First-principles data

Pt3Pd3Hf2 in Fmmm, #69 was studied in GGA-PBEsol, where its energy of formation equals -1.0 eV per atom. Within r2SCAN+SOC, AuCaP in Amm2, #38 is found to have a volume of 21 Å³ per atom. In the lab, AuCaP (P63/mmc) shows a volume of 20.47 Å³/atom (diffraction). ReTi2B2 in P4/mbm, #127 was studied in r²SCAN, where its resistivity from phonons at 300 K (in the basal plane) equals 18.87 μΩ cm, its resistivity from phonons at 300 K (along c) equals 6.362 μΩ cm, its electron-phonon coupling constant λ equals 0.202 and its electrons' mean free path at 300 K equals 18.47 nm. InAl3P3Sb in P3m1 was studied in rVV10, where its bulk modulus equals 64 GPa. Within PBEsol+SOC, InRe in P6/mmm, #191 is found to have a density of states within about 0.2 eV of the Fermi level of 0.426 states/eV per atom. AgCuB2S4 in I-4, #82 ((100)-plane biaxial strain: +1.2%) was studied in GGA-PBEsol, where its volume equals 15 Å³ per atom. Li2RbH3 in Immm, #71 was studied in GGA-PBEsol, where its energy of formation equals -0.3 eV per atom. Within r²SCAN, Zr2PdH2 in I4/mmm is found to have a lattice constant a of 3.218 Å, a lattice constant c of 12.48 Å, a density of 7.479 g/cm³ and a mean distance to the nearest neighbour of 2.253 Å. Within r²SCAN, GeSi3C3Sn in Amm2 is found to have an energy of formation of 0.2 eV per atom. Sr2AuAs in Fm-3m was studied in vdW-DF, where its volume equals 29 Å³ per atom. Within HSE, RuY2Te in R-3m, #166 is found to have a volume of 26 Å³ per atom. Within GGA-PBEsol, VMnInF6 in P312, #149 (remark: without LO-TO splitting) is found to have a top optical phonon of 471 cm⁻¹. Within r²SCAN, CuRh5 in P4/mmm, #123 (under 4 GPa pressure) (remark: without LO-TO splitting) is found to have a top optical phonon of 261 cm⁻¹. Within r²SCAN, Zn4SeS2Te in I-4, #82 is found to have a lowest optical phonon at the zone centre (negative if imaginary) of 74.12 cm⁻¹, a mean electronic relative permittivity of 6.346, a long-wavelength refractive index (mean over directions) of 2.519 and a birefringence (extraordinary less ordinary index) of 0.012. ordered SnS0.75Se0.25 in Pmmm, #47 was studied in r²SCAN, where its density equals 5.374 g/cm³, its mean distance to the nearest neighbour equals 2.906 Å, its lattice constant a equals 4.134 Å, its lattice constant b equals 5.877 Å, its lattice constant c equals 8.268 Å and its mean distance from Sn to its 6 nearest neighbours equals 2.928 Å. PtPdB2 in I-4m2, #119 (under 4.5 GPa pressure) was studied in r2SCAN+SOC, where its volume equals 13 Å³ per atom.